Computed values

## monoclinic Al$_{3}$PAs$_{2}$ (space group No. 8)
SCAN results
remark: doubtful: it includes the strain energy of another functional's geometry
ΔH$_{f}$: -0.7 eV/atom

## W3MoTe2Se6 (space group Pm)
PBE+D3(BJ) results
ΔH$_{f}$: -0.4 eV/atom

## Na3Bi (space group Fm-3m)
MS2 results
remark: doubtful: it includes the strain energy of another functional's geometry
ΔH$_{f}$: -0.4 eV/atom
lab value: Na3Bi (P63/mmc): formation enthalpy = -191 kJ/mol

## monoclinic Hg$_{3}$Zn$_{5}$S$_{8}$ (space group No. 6)
PBE results
remark: doubtful: it includes the strain energy of another functional's geometry
ΔH$_{f}$: -0.5 eV/atom

## δ-TiH$_{2}$
PBEsol results
remark: doubtful: it includes the strain energy of another functional's geometry
ΔH$_{f}$: -0.6 eV/atom
lab value: formation enthalpy = -144 kJ/mol (cubic, 298 K)

## rhombohedral Mg$_{2}$CdZnO$_{4}$ (space group No. 160)
PBE results
ΔH$_{f}$: -1.9 eV/atom

## rhombohedral Au$_{2}$InSnBi$_{2}$ (space group No. 160)
SevenNet-0 (machine-learned potential) results
ΔH$_{f}$: -0.1 eV/atom

## Sn3SeTe2 (space group P-3m1)
PBE+rVV10L results
remark: doubtful: it includes the strain energy of another functional's geometry
ΔH$_{f}$: -0.4 eV/atom

## orthorhombic Cs$_{2}$S$_{3}$ (space group No. 36)
PBE results
remark: doubtful: it includes the strain energy of another functional's geometry
ΔH$_{f}$: -1.0 eV/atom

## orthorhombic Na$_{4}$ZnCdS$_{4}$ (space group No. 23)
PET-MAD-S 1.6+D3(BJ) (machine-learned potential) results
ΔH$_{f}$: -1.2 eV/atom

## cubic Hf$_{3}$ZrN$_{4}$ (space group No. 221)
PBEsol results
ΔH$_{f}$: -1.9 eV/atom

## beta-CuAlO$_{2}$
MACE-MPA-0 (machine-learned potential) results
ΔH$_{f}$: -2.0 eV/atom

## PdNiSi2 (space group Pmc21)
PBE results
remark: doubtful: it includes the strain energy of another functional's geometry
ΔH$_{f}$: -0.5 eV/atom

## monoclinic KAg$_{3}$Se$_{2}$ (space group No. 12)
MACE-MPA-0 (machine-learned potential) results
ΔH$_{f}$: -0.4 eV/atom

## WMo3SeSTe6 (space group Pm)
PET-MAD-S 1.6 (machine-learned potential) results
remark: doubtful: it includes the strain energy of another functional's geometry
ΔH$_{f}$: -0.4 eV/atom

## monoclinic BiSbTe$_{3}$ (space group No. 12)
PBE+D3(BJ) results
ΔH$_{f}$: -0.2 eV/atom

## MgZnF4 (space group I41md)
r²SCAN results
ΔH$_{f}$: -3.2 eV/atom

## monoclinic Ni$_{2}$GeSi (space group No. 11)
PBE results
ΔH$_{f}$: -0.4 eV/atom

## tetragonal WMoO$_{6}$ (space group No. 99)
r²SCAN results
ΔH$_{f}$: -2.2 eV/atom

## Ga4Al4N4As3P (space group R3m)
AM05 results
remark: doubtful: it includes the strain energy of another functional's geometry
ΔH$_{f}$: -0.3 eV/atom

## cubic IrSi (space group No. 198)
r2SCAN+rVV10 results
remark: doubtful: it includes the strain energy of another functional's geometry
ΔH$_{f}$: -0.6 eV/atom
lab value: IrSi (Pnma): formation enthalpy = -133.89 kJ/mol

## PtTe (space group R-3m)
WC results
remark: doubtful: it includes the strain energy of another functional's geometry
ΔH$_{f}$: -0.2 eV/atom

## tetragonal PbCaTi$_{2}$O$_{6}$ (space group No. 121)
r²SCAN results
ΔH$_{f}$: -3.0 eV/atom

## monoclinic HfTiO$_{4}$ (space group No. 13)
PBEsol results
remark: doubtful: it includes the strain energy of another functional's geometry
ΔH$_{f}$: -3.3 eV/atom
lab value: HfTiO4 (orthorhombic alpha-PbO2 type, disordered, Pbcn): formation enthalpy = -2034 kJ/mol (powder, 298 K, oxide-melt solution calorimetry with tabulated oxide enthalpies)